At the PBE+D3(BJ) level, ZrPtS₄ (space group P2/m) (+3% [010] uniaxial strain) shows a volume per atom of 20 A^3/atom.
According to PBE+D3(BJ), PbZnSiS4 (space group R3m) (at 4.5 GPa) has a density of states within about 0.2 eV of the Fermi energy of 0.278 states/eV per atom.
At the LDA level, WVSeTe₃ (space group P3m1) (keeping the WMoSeTe₃ lattice) shows a maximum site-projected spin moment of 0.812 μB.
At the revPBE level, a sheet of PtTe2 (+4% biaxial strain in its plane) shows an ionization potential (IP) of 4.7 eV.
At the PBEsol level, BaVSe₃ (space group P6₃/mmc) (AFM, alternating (0001) planes) (remark: doubtful: it includes the strain energy of another functional's geometry) shows an energy relative to the ferromagnetically initialized configuration of 25.86 meV per V atom.
At the PBEsol+D3(BJ) level, CaZn2Sb2 (space group P-3m1) shows a density of states within about 0.2 eV of the Fermi energy of 0.042 states/eV per atom.
According to RPBE, rhombohedral LaGaO₃ has a calculated energy band gap of 3.8 eV. In the lab, LaGaO3 (Pnma) shows a band gap of 4.4 eV.
According to PBE, BaCrO₂ (space group P4/mmm) (biaxial ε_∥ = -3%, (001) plane) has a maximum site-projected spin moment of 2.541 μB, an energy difference ΔE with respect to the unstrained lattice of 19.70 meV per atom and a mean in-plane stress (negative in compression) of -6.120 GPa.
According to PET-OMat-S (machine-learned potential), CsScCl₃ (space group P6₃/mmc) has a volume per atom of 31 A^3/atom. In the lab, it shows a volume of 28.28 Å³/atom (diffraction).
According to PBE, K (space group Im-3m) has a volume per atom of 64 A^3/atom. In the lab, it shows a volume of 72.23 Å³/atom (78 K, diffraction).
According to LDA, AgLiTa2S6 (space group Cmmm) has a density of states within about 0.2 eV of the Fermi energy of 0.232 states/eV per atom.
At the LDA level, a freestanding sheet of MoSeTe (biaxially strained in plane by +1.2%) shows a calculated E_g^dir of 1.332 eV.
At the PBE level, TiGa₈ (space group I4/mmm) shows a heat of formation of 0.0 eV/atom.
At the r2SCAN level, ordered Sn₀.₂₅Ge₀.₂₅Si₀.₅O₂ (space group P3) ((0001) in-plane biaxial strain of +2.4%, no out-of-plane cell relaxation) shows a calculated energy band gap of 4.1 eV.
At the r2SCAN level, InGaN2 (space group Cm) shows a volume per atom of 13 A^3/atom.
At the PBE+U level, Ni₃SnTeO₈ (space group Fdd2) shows a unit-cell parameter a of 5.400 Å, a unit-cell parameter b of 10.22 Å and a cell length c of 22.75 Å.